Calculated properties

crystal, space group, case, method, work function φ [eV], experimental value
RuNiSi4(100) surface, "C2/m, No. 12", 12.5 Å film, PBE, 4.96, -
IrTe2(010) surface, "C2/m, No. 12", 6.0 Å film, PBEsol, 4.98, "IrTe2 (P-3m1): work function 5.3 eV (single crystal, (001) face, 298 K, photoemission secondary-electron edge)"
CaN2, -, "(100) film, about 9 Å thick, with Ba for the outermost Ca", PBE+D3, 1.61, -
La2Ni2In(100) surface, "P4/mbm, No. 127", 7.5 Å film, PBEsol, 2.67, -